How well do first-principles methods describe TiO (P-62m)?

Lattice constant c
- calculated, DFT-PBEsol: 2.838 Å
- calculated, DFT (LDA): 2.81 Å
- calculated, DFT-PBE: 2.876 Å
- calculated, DFT-r2SCAN: 2.867 Å
- experiment: 2.877 Å (single crystal, X-ray diffraction)

Lattice constant a
- calculated, DFT-PBEsol: 4.956 Å
- calculated, DFT (LDA): 4.924 Å
- calculated, DFT-PBE: 5.023 Å
- calculated, DFT-r2SCAN: 4.979 Å
- experiment: 4.994 Å (single crystal, X-ray diffraction)